First-principles data

A (100) slab of tetragonal SmNi2Ge2 in I4/mmm, no. 139 (4.1 Å film) was studied in hybrid DFT (HSE06), where its theoretical band gap equals 0.00 eV.
Within hybrid DFT (HSE06), orthorhombic ordered Sn0.6Si0.4 in Imm2, no. 44 is found to have a theoretical band gap of 0.00 eV.
Within DFT (r2SCAN), a (010) slab of monoclinic ScZr5N6 in C2/m, no. 12 (9.6 Å film) is found to have a theoretical band gap of 0.00 eV.
Within DFT (LDA), a (100) slab of tetragonal SrPd2ZnAl in I-4m2, no. 119 (8.3 Å film) is found to have a theoretical band gap of 0.00 eV.
Within PBEsol+SOC, a (10-11) slab of rhombohedral Rh2Co3 in R-3m, no. 166 (4.5 Å film) is found to have a theoretical band gap of 0.00 eV.
Ca4GeTe4Se in I4 was studied in hybrid DFT (HSE06), where its theoretical band gap equals 2.42 eV.
A (100) slab of tetragonal Ag4Zn5 in I4/mmm, no. 139 (12.4 Å film) was studied in hybrid DFT (HSE06), where its theoretical band gap equals 0.00 eV.
Within HSE12s, a (100) slab of monoclinic SbTeSe in C2/m, no. 12 (18.8 Å film) is found to have a theoretical band gap of 0.00 eV.
Within hybrid DFT (HSE06), orthorhombic calcium indate in Cmcm, no. 63 is found to have a theoretical band gap of 3.21 eV. When CaIn2O4 (orthorhombic, Pnma) is measured, the band gap is 3.88 eV (powder, diffuse reflectance).
The (100) surface of BeCN2 in I-4m2 (8.9 Å film) was studied in DFT-PBEsol, where its theoretical band gap equals 3.81 eV.
orthorhombic Cu2HgSiTe4 in Pmn21, no. 31 was studied in hybrid DFT (HSE06), where its theoretical band gap equals 0.97 eV.
Within DFT (r2SCAN), a (110) film of TiMo2 (about 11 Å thick, with Nb for the outermost Ti) is found to have a theoretical band gap of 0.00 eV.
orthorhombic LiFeN in Pmn21, no. 31 was studied in PBEsol+DMFT, where its theoretical band gap equals 0.00 eV.
Within DFT (LDA), the (100) surface of MgZn5O6 in C2/m (6.4 Å film) is found to have a theoretical band gap of 0.90 eV.
Within BEEF-vdW, a (001) slab of orthorhombic BaY3Ru in Pmma, no. 51 (19.9 Å film) is found to have a theoretical band gap of 0.00 eV.
Rb3MoSe4 in I-43m was studied in HSEsol (remark: doubtful: the k-mesh, or the interpolation on it, may be too coarse), where its theoretical band gap equals 0.93 eV.
Within DFT-PBEsol, a (10-10) slab of hexagonal Mn3Ni in P63/mmc, no. 194 (4.3 Å film) is found to have a theoretical band gap of 0.00 eV.
orthorhombic BaSrAgCuO4 in Pmmm, no. 47 was studied in LDA+U, where its theoretical band gap equals 0.00 eV.
A (100) slab of monoclinic Rb2AuCuTe2 in C2/m, no. 12 (8.0 Å film) was studied in HISS+SOC, where its theoretical band gap equals 2.29 eV.
SiTeS in C2 was studied in B3PW91, where its theoretical band gap equals 2.22 eV.
orthorhombic copper indium telluride in Fdd2, no. 43 was studied in hybrid DFT (HSE06), where its theoretical band gap equals 1.03 eV. When CuInTe2 (I-42d) is measured, the band gap is 1.06 eV.
Within hybrid DFT (HSE06), a (010) slab of monoclinic Bi2InO4F in C2/m, no. 12 (5.1 Å film) is found to have a theoretical band gap of 2.31 eV.
Within MGGAC, Fe6BSiGe in P-6 is found to have a theoretical band gap of 0.00 eV.
A (110) slab of tetragonal Ni3Cu in P4/mmm, no. 123 (5.2 Å film) was studied in PBEsol+DMFT, where its theoretical band gap equals 0.00 eV.